Calculated properties

With PET-OMAD-S (machine-learned potential), we obtain for Ti2CdPb [P4/mmm] an atomic volume of 18.8 Å^3/atom.
With rigid-ion Morse (force field), we obtain for monoclinic SnGe₂SiO₈ [C2/m] (biaxial ε_∥ = +1%, (001) plane) an atomic volume of 9.8 Å^3/atom.
With optB88-vdW, we obtain for trigonal W₂SSe₃ [P3m1] an atomic volume of 20.7 Å^3/atom.
With PBE, we obtain for Ti2SiGe [C2/m] (+2% biaxial strain in the (001) plane) an atomic volume of 16.0 Å^3/atom.
Calculations on cubic FeNi₂O₄ (iron nickel oxide) [Fd3̄m] with WC (remark: doubtful) yield an atomic volume of 9.2 Å^3/atom.
With PET-OMAD-S (machine-learned potential), we obtain for Li2PbSn [P4/mmm] an atomic volume of 20.6 Å^3/atom.
Calculations on monoclinic InGa₃P₂Sb₂ [Pm] with MACE-MPA-0 (machine-learned potential) yield an atomic volume of 26.6 Å^3/atom.
With r2SCAN, we obtain for monoclinic InCu₇O₄ (indium copper oxide) [P2/m] an atomic volume of 14.2 Å^3/atom.
Calculations on orthorhombic Ta₂NbN₃ (tantalum niobium nitride) [Imm2] with PBEsol yield an atomic volume of 10.7 Å^3/atom.
With PET-OMAD-S (machine-learned potential), we obtain for ThCr2Si2-type BaPd₂As₂ an atomic volume of 20.6 Å^3/atom.
Calculations on orthorhombic Ti-W compound TiW [Cmmm] (+1.5% strain applied along the [010] axis) with r2SCAN yield an atomic volume of 16.1 Å^3/atom.
Calculations on Sr3CoIrO6 [R-3c] (+1.5% biaxial strain in the (0001) plane) with CHGNet 0.3.0 (machine-learned potential) yield an atomic volume of 14.1 Å^3/atom.
Calculations on orthorhombic Fe-Co compound Fe₅Co₃ [Cmmm] with SevenNet-0 (machine-learned potential) yield an atomic volume of 11.4 Å^3/atom.
Calculations on MgNiTi2O6 [R3] with PET-OMat-S (machine-learned potential) yield an atomic volume of 10.5 Å^3/atom.
With PBEsol, we obtain for InScO3 [P3m1] an atomic volume of 11.7 Å^3/atom.
Calculations on Bi2Se3 [R-3m] with r2SCAN yield an atomic volume of 27.6 Å^3/atom. As measured, it has a volume of 28.38 Å³/atom (diffraction).
With rigid-ion Morse (force field), we obtain for rhombohedral ScZnAlO₄ (scandium zinc aluminum oxide) [R3m] (biaxial ε_∥ = -3%, (0001) plane) an atomic volume of 10.3 Å^3/atom.
Calculations on hexagonal HfTa₂NbN₄ (hafnium tantalum niobium nitride) [P6̄m2] with PET-OMat-S (machine-learned potential) yield an atomic volume of 11.0 Å^3/atom.
With vdW-DF-C09, we obtain for tetragonal K₂AgF₄ (potassium silver fluoride) [I4/mmm] (biaxial ε_∥ = +0.75%, (110) plane) an atomic volume of 17.3 Å^3/atom. When unstrained K2AgF4 (Cmce) is measured, the volume is 17.95 Å³/atom (200 K, diffraction).
Calculations on zinc-blende InAs [F4̄3m] with PET-MAD-S 1.6 (machine-learned potential) yield an atomic volume of 28.4 Å^3/atom. As measured, InAs (F-43m) has a volume of 27.79 Å³/atom (diffraction).
With PBE, we obtain for orthorhombic Co₄HfZrSi₄ (cobalt hafnium zirconium silicide) [Cmmm] an atomic volume of 13.4 Å^3/atom.
With LDA, we obtain for matlockite-type BaFCl [P4/nmm] an atomic volume of 21.7 Å^3/atom. Experiment gives it a volume of 23.56 Å³/atom (diffraction).
With LDA, we obtain for tetragonal Pb₂SSe [P4/nmm] an atomic volume of 25.8 Å^3/atom.
Calculations on Ba2MgTe3 [P-6] with PET-OMat-S (machine-learned potential) yield an atomic volume of 52.4 Å^3/atom.
Calculations on tetragonal Ta-Rh-Co compound TaRhCo₂ [P4/mmm] with PBEsol yield an atomic volume of 12.5 Å^3/atom.
With PET-MAD-S 1.6 (machine-learned potential), we obtain for orthorhombic TaNb₃C₄ (tantalum niobium carbide) [Pmm2] (biaxial ε_∥ = +1.2%, (100) plane) an atomic volume of 11.8 Å^3/atom.
Calculations on CaCu2O2 [I41/amd] (+0.8% uniaxial strain along [110]) with MACE-MPA-0 (machine-learned potential) yield an atomic volume of 13.6 Å^3/atom.
Calculations on monoclinic HfSiP₂Br₂ [Pm] (under 0.5 GPa pressure) with rev-vdW-DF2 yield an atomic volume of 24.6 Å^3/atom.
With PET-OMAD-S (machine-learned potential), we obtain for orthorhombic Au₄In₇Sb (gold indium antimonide) [Amm2] (under 1 GPa pressure) an atomic volume of 23.3 Å^3/atom.
With SevenNet-l3i5 (machine-learned potential), we obtain for rhombohedral Ag₂Nb₂O₃Se₃ [R3] (under 16 GPa pressure) an atomic volume of 15.8 Å^3/atom.
Calculations on Zr3VC4 [Pm-3m] with PW91 yield an atomic volume of 12.1 Å^3/atom.
With revPBE, we obtain for fluorite-type NiSi₂ an atomic volume of 13.7 Å^3/atom. In experiments on NiSi2 (Fm-3m), the volume is 13.17 Å³/atom (diffraction).